First-principles data

[ωB97X-D3(BJ)] the transition state of the gas-phase addition MoOF4 + H2 → MoH(OH)F4, singlet path: magnitude of the imaginary frequency = 1542 cm-1, Mo-H distance (additional bond between the two reactants) = 1.91 Å, Mo-H Mayer bond order (additional bond between the two reactants) = 0.23, total Hirshfeld charge on the first reactant's atoms = -0.07 e
[r²SCAN+rVV10] NiSi(010) (clean surface, Pnma indexing, b = shortest axis), O atom (bonded to H and C, and to Ni of the surface) of intact adsorbed acetic acid, coverage 0.89 per nm² (remark: the thin slab distorts; the surface is metastable, as it has a lower form; at best metastable, as a reacted form is lower): bond length O-H = 0.97 Å, bond length O-C = 1.49 Å, bond length O-Ni (to the surface) = 2.07 Å, height above the adsorbate-free surface's top heavy atom = 1.9 Å
[rev-vdW-DF2] CCHCCHC/Rh(111): net Bader charge on the adsorbate = -0.81 e, work function change on adsorption (one adsorbate per 1.01 nm²) = -0.43 eV, highest harmonic wavenumber of the adsorbate = 2998 cm-1
[RPBE//rev-vdW-DF2] reaction H2* + Br* → HBr* + H* on Si-terminated C54-TiSi2(111) (remark: DFT didn't follow the whole path): activation barrier from the separately adsorbed reactants = 0.97 eV
[optB88-vdW on rev-vdW-DF2 geometries] bare Cu2O(111), ordered monolayer of the thiol C8H18S (R-SH → RS* + H*, R = octyl, H* on a surface anion), 4.84 molecules per nm², 3 per cell (remark: not checked against measurements; a non-stoichiometric surface may be more stable; the molecules pull a cation off the surface, and may etch it): reaction energy per molecule (from the uncoated surface and the gas, negative if favourable) = -2.57 eV
[r²SCAN+rVV10] clean Pt(111), reaction Mo(MeCp)(CO)2(NO) → C8H6MoNO3* + H* (by C-H scission; Mo(MeCp)(CO)2(NO) = dicarbonyl(methylcyclopentadienyl)(nitrosyl)molybdenum), 1.07 nm² cell (remark: its electronic state is in doubt): Bader charge of the reacting Pt atom at the transition state = 0.03 e, Bader charge of the reacting C atom at the transition state = -0.25 e, Bader charge of the reacting H atom at the transition state = 0.11 e
[r²SCAN+rVV10] Pca2₁ Hf0.5Zr0.5O2 with 6.25% Ga on cation sites, compensated by vacancies on 1.56% of O sites, clamped to the polar phase's (001) plane at 0% biaxial strain, in its own lowest orientation, one quasi-random Hf15Zr15Ga2O63 cell: effective coordination number of O = 3.3, mean bond length of O = 2.122 Å
[CCSD(T)//ωB97X-D3(BJ)] gaseous TiFCl, name: chlorofluorotitanium (remark: not checked against measurements; a ground state's spin is unsure): adiabatic electron affinity = 1.23 eV, anion vertical detachment energy = 1.29 eV
[r²SCAN+rVV10] Pca2₁ HfO2 with 3.12% Ca on cation sites, compensated by vacancies on 1.56% of O sites, (001) film at 0% biaxial strain, one quasi-random Hf31CaO63 cell, uniform polarization reversal through the tetragonal structure: mean travel of the anions relative to the cations = 0.536 Å, effective charge of an anion over its travel = -1.95 e
[PBE0-D3(BJ)] the gas-phase reaction Hf(OMe)4(OMe2) → Hf(OMe)4 + Me2O (remark: not checked against measurements): bond dissociation enthalpy at 298 K = 39.1 kJ/mol, reaction entropy at 298 K and 1 bar = 144 J/(mol K)
[HISS + one-dimensional multiphonon theory with HSE06 coupling] polar orthorhombic HfO2 in Pca21, Ta substituting for Hf (Ta_Hf), net spin 1 μB at charge -4 and 0 μB at charge -5 (remark: an unsure charge correction; the repulsion is overstated; such values missed their lab check badly, and real capture can be far faster): direct multiphonon capture cross-section at 300 K (electron capture at charge -4) = 1.1e-22 cm²
[PBE0-D3(BJ)] gas-phase reaction W(O)HF3 → WOF2 + HF (remark: not checked against measurements): reaction enthalpy at 298 K = 196.8 kJ/mol, reaction entropy at 298 K and 1 bar = 148 J/(mol K)
[RPBE//rev-vdW-DF2] the reaction Ti(NH2)Br3* + H* → Ti(NH2)Br2* + HBr* on N/Ti-terminated TiN(100) (remark: freeing the products takes more than this barrier; only an estimate, as no saddle converged; a reactant or product has no intact minimum): activation barrier from the separately adsorbed reactants = 1.92 eV
[r²SCAN with HSE06 band edges] ordered Ga0.125Al0.875N in Cm, Bi substituting for Ga (Bi_Ga), an ordered alloy: zero phonon line (hole capture at charge 0) = 2.65 eV, relaxation energy (hole capture at charge 0) = 0.71 eV, mean phonon energy (hole capture at charge 0) = 67 meV, lower bound on the Huang Rhys factor (hole capture at charge 0) = 10.6, classical barrier to nonradiative capture (hole capture at charge 0) = 1.33 eV, emission width at 300 K (hole capture at charge 0) = 0.55 eV
[rev-vdW-DF2//r²SCAN+rVV10] clean α-Al2O3(0001) surface, ligand transfer O* + COCl2 → O-COCl* + Cl*, which hands Cl to a top Al atom (originally bonded to 3 O), 1.37 nm² cell (remark: not checked against measurements): adsorption energy before reaction (negative if bound) = -0.85 eV, reaction energy (from the separated reactants to the product) = -2.31 eV, reaction energy (from the separated reactants to the product, at the best site found) = -2.38 eV
[GGA-PBEsol] α-cristobalite SiO2(101) with a single-silanol density of 4.9 nm⁻², band of the O-H stretch of hydrogen-bonded OH bonded to Si (one mode per cell) at the reacting site after the step Hf-O-H* + HfCl4 → Hf-O-HfCl3* + HCl (earlier: HfCl4 binds at O-H and loses Cl as HCl, then H2O replaces the grafted group's Cl with OH, releasing HCl (three times)), 1.6 nm² cell (remark: not checked against measurements; the product may have lower forms; rough, from few k-points): infrared intensity (per cell, summed over both in-plane directions) = 1300 km/mol
[HSE06 on r²SCAN geometries] amorphous In-Zn oxide (In:Zn = 1:3), Zn atom (bonded to 3 O; to 4 O without the defect; 2.89 Å from the defect) at an O vacancy holding one H (charge -1; as H on metal; the missing O was bonded to 1 In and 3 Zn; nearest metals Zn at 1.5 Å, Zn at 1.7 Å, Zn at 1.8 Å, Zn at 2.6 Å and Zn at 2.9 Å) (remark: such values missed their lab check; a learned potential made the glass; metals trap two of the electrons, and in HSE06 such forms are almost never as stable as charge +1): quadrupole coupling C_Q of ⁶⁷Zn = 46.4 MHz
[ωB97X-D3(BJ)] post-abstraction complex for VCl4 + SiH3 → VCl3 + SiH3Cl (gas phase), triplet: entropy at 298 K and 1 bar relative to the separated reactants = -134.7 J/(mol K), total Hirshfeld charge on the first reactant's atoms = -0.23 e, net spin population on the first reactant's atoms = 1.99
[r²SCAN ΔSCF on r²SCAN+rVV10 geometries] bare Mo(110), C atom (in C2H6N; bonded to 3 H and N; one of 2 alike) of the adsorbed product of the step Ta(NMe2)5 → Ta(NMe2)4* + NMe2*, coverage 0.89 per nm² (remark: its lab check passed, but had no case like this; the product may have lower forms): core-level C 1s binding energy (from the Fermi level, calibrated to one measured line) = 285.67 eV
[r²SCAN+rVV10//rev-vdW-DF2] surface reaction CH3N(a) → CH3(a) + N(a) on the Si termination of TiSi(210) (unit cell axes b < c < a) (remark: the same calculation in rev-vdW-DF2 missed its lab check): activation barrier from the adsorbed reactant = 1.81 eV
[r²SCAN-D4//ωB97X-D3(BJ)] the gas-phase dissociative ionization e⁻ + SnMe3(tBu) → SnMe3⁺ + tBu + 2 e⁻ (remark: not checked against measurements): thermochemical threshold energy at 0 K = 8.62 eV
[r²SCAN] L10 ZnPt: lattice constant a = 2.853 Å, lattice constant c = 3.475 Å; vs experimental value: a = 2.864, c = 3.51 Å (diffraction)
[ωB97M-V/SMD//B3LYP-D4] oxidation of the Si–Si bond in the silicon cluster model SiH2F-SiH3 by HO2⁻ in aqueous solution, 3 further explicit waters, etchant at 1 mol/L, multistep oxidation (remark: this method missed its lab check): electronic energy of the reactant complex relative to the separated reactants = -25.2 kJ/mol, electronic energy of the first intermediate relative to the separated reactants (adduct) = -48.0 kJ/mol, electronic energy of the second transition state relative to the separated reactants (Si-O forms and Si-O breaks) = -39.1 kJ/mol, electronic energy of the second intermediate relative to the separated reactants (adduct) = -92.7 kJ/mol, electronic energy of the third transition state relative to the separated reactants (Si-O forms, Si-Si breaks and O-O breaks) = -54.3 kJ/mol, electronic energy of the product complex relative to the separated reactants = -630.4 kJ/mol
[binary-encounter-Bethe (BEB) theory on Hartree-Fock orbitals with an ωB97M-V threshold] gaseous Rh(OH)2, name: dihydroxorhodium (remark: not checked against measurements; Hartree-Fock's electronic state may differ from DFT's): total electron-impact ionization cross section at 70 eV = 8.18 Å², total electron-impact ionization cross section at 100 eV = 8.36 Å², total electron-impact ionization cross section at 200 eV = 7.22 Å², total electron-impact ionization cross section at 500 eV = 4.55 Å², total electron-impact ionization cross section at 1000 eV = 2.84 Å²
[r²SCAN+rVV10] (001)-oriented ferroelectric BaTiO3 film (P4mm) sandwiched between short-circuited iridium-terminated IrAl(001) electrodes, 16 cation planes thick, ending in TiO2 below and BaO above, CsCl-type IrAl strained to fit the film, abrupt single-domain model (remark: not checked against measurements; the electrode is strained by up to 6.2%; carriers spilled into the film in r2SCAN+rVV10, so barriers and fields reflect a pinned band edge, not the interface): difference between the polarities in the two interfaces' mean electron barrier (polarized up minus down) = 0.73 eV, voltage on the top electrode that makes both polarities equally stable (to first order) = 0.74 V
[ωB97X-D3(BJ)] prereaction complex for the ligand exchange TaF5(g) + SiH2Cl2(g) → TaClF4(g) + SiH2ClF(g), singlet: Si-F distance (bond that the reaction forms) = 2.77 Å, Si-F Mayer bond order (bond that the reaction forms) = 0.05
[transition-state theory on r²SCAN+rVV10] phosphosilicate glass with one P to eight Si (modelled as Si32P4O74), reaction Si-O + HF → Si-F + H-O of one molecule with one Si-O bond, at one 1.63 Å bond picked for a low product, with the attacked Si bonded to 4 O, and the leaving O to 2 Si at an angle of 156° to the bond (remark: not checked against measurements; the glass is a bond-switching model; may be several orders of magnitude too high; no tunnelling or back reaction): log10 of the rate constant in s⁻¹ (once the molecule is beside the bond, 25 °C) = -4.5, log10 of the rate per bond in s⁻¹ (in equilibrium with the gas at 1 bar, 25 °C) = -11.7
[ωB97M(2)//ωB97M-V] gas-phase reaction BEt3 → BHEt2 + C2H4 (remark: the same calculation in ωB97M-V missed its lab check): activation enthalpy at 298 K (one step) = 142.0 kJ/mol
[PBEsol (partly with r²SCAN force constants) + T-matrix and Boltzmann transport] InP, Ca substituting for In (Ca_In), charge -1, no free-carrier scattering, 1e20 defects/cm³, 300 K, relaxation-time approximation (remark: the same calculation in r2SCAN missed its lab check on dopants that give free carriers; the defect's scattering is probably a little low): phonon frequency (below which 50% of the heat is carried) = 0.96 THz, phonon mean free path (below which 50% of the heat is carried) = 270 nm
[r²SCAN+rVV10] polar o-phase (Pca21) Hf0.5Zr0.5O2 (111) film with 2 layers of metal ions and vacuum on both sides, polar axis c, Hf and Zr in alternate planes, bare (remark: not checked against measurements): polar displacement in the film's middle as a share of the bulk's (along the bulk's direction) = 66 %, polar displacement of the cations relative to the anions in the film's middle (in-plane magnitude) = 0.213 Å, polar displacement of the cations relative to the anions in the film's middle (toward the positive face) = 0.022 Å
[RPBE//rev-vdW-DF2] C atom adsorbed on the Ni(111) surface (remark: the same calculation in rev-vdW-DF2 missed its lab check): formation energy (against CH4(g) and H2(g)) = 2.39 eV
[transition-state theory on HSE06-D3(BJ)//r²SCAN+rVV10] non-crystalline Si3N4 with 4.3 surface NH2 and 4.3 surface NH per square nanometer, reaction Mo(CO)6 → Mo(CO)5* + CO at a full inhibitor layer of hexafluoroacetylacetone (enol) (bound by Hhfac + NH2* → C5HO2F6* + NH3; 1.7 per nm²), less one molecule per cell,, 1.16 nm² cell, gas at 10 Pa (remark: not checked against measurements; its edge-sharing tetrahedra may be unusually reactive; one patch of a glass that a learned potential made; the slab has a lower form; with estimated vibrations): log10 of the net rate per site in s⁻¹, ignoring competing reactions (150 °C) = -10.9, log10 of the net rate per site in s⁻¹, ignoring competing reactions (250 °C) = -8.9, log10 of the net rate per site in s⁻¹, ignoring competing reactions (350 °C) = -7.5